Compound; Space group; System; Functional; Calculated Eg [eV]; observed
Bi2Si3O9; P63/m; at 2 GPa; GW (G0W0@HSE06); 5.99; -
post-perovskite MgGeO3; -; -; HSE06; 4.81; MgGeO3 (Pbca): optical gap 5.68 eV (polycrystal, 295 K, diffuse reflectance)